Calculated properties

According to LDA, Hg3S2Te in P3m1 has a K0 of 57 GPa.
According to PBE, wurtzite CdS (remark: doubtful) has an ε(0) of 10.1. Experimentally, it has a static permittivity of 9.53 (compressional-mode transducer orientation).
According to SevenNet-0 (machine-learned potential), Pb2HgCl6 in I4/mmm (remark: without LO-TO splitting) has a top zone-centre optical mode of 219 1/cm.
According to r2SCAN+D3(BJ), AlSb in Pa3̄ has a calculated smallest valence-to-conduction band gap at the same k-point of 0.329 eV. In experiments on AlSb (phase not stated), the smallest direct gap is 2.3 eV (298 K, at zone centre).
At the PBEsol level, Pb3ZrO5 in I4/mcm (at 3 GPa) shows a relative volume change of -3.858 %.
At the B3LYP level, In₂AlAs₂Sb in P3m1 (external pressure of 2 GPa) (remark: doubtful: the run may have ended in a false, metastable or unconverged electronic or spin state) shows a calculated band-gap energy of 0.27 eV.
At the r2SCAN level, BaY2Ni2O7 in I4/mmm shows a maximum local spin moment of 1.060 μ_B.
According to GFN1-xTB (tight binding), ordered W₀.₅Mo₀.₅Se₁.₇₅Te₀.₂₅ in Pm (-0.75% (100) biaxial strain) (remark: doubtful: it relaxed to a cell whose proportions differ from the given one's by over 8%) has a CBM effective mass of 0.77 m_0.
According to SevenNet-0 (machine-learned potential), MnCoPtNi in Pmmm has a formation enthalpy of -0.12 eV per atom.
According to PBE, ordered Ba₀.₅Ca₀.₅Mg₂Sb₂ in P2/m has a CBM effective mass of 0.29 m_0.
According to GW (G0W0 from PBE), LuCuNBr in P3m1 (cell parameters taken from LuCuNI) (remark: doubtful) has a calculated band-gap energy of 2.24 eV.
At the PBEsol level, CdZn₂O₃ in Imm2 (+2% (001) biaxial strain) shows an average volume per atom of 13.2 Å3/atom.
According to r2SCAN+D4, AlGaO₃ in R3c (+2% (112̄0) biaxial strain) has a calculated smallest valence-to-conduction band gap at the same k-point of 4.438 eV. Measurements on AlGaO3 (alloy, R-3c) find a band gap of 6.45 eV (film, XPS energy-loss onset).
At the PET-OMat-S (machine-learned potential) level, NiMo in P4/mmm shows an average volume per atom of 13.1 Å3/atom.
At the r2SCAN level, ordered CdS₀.₅Se₀.₅ in P3m1 shows a CBM effective mass of 0.12 m_0.
At the PET-MAD-S 1.6+D3(BJ) (machine-learned potential) level, NaHgSb in P63/mmc shows a single-crystal elastic constant C44 of 7.90 GPa, a ν (Hill average) of 0.304, an isotropic aggregate VP of 2.753 km/s, a shear sound speed (polycrystalline) of 1.460 km/s and a Debye temperature from elastic wave velocities of 158.9 K.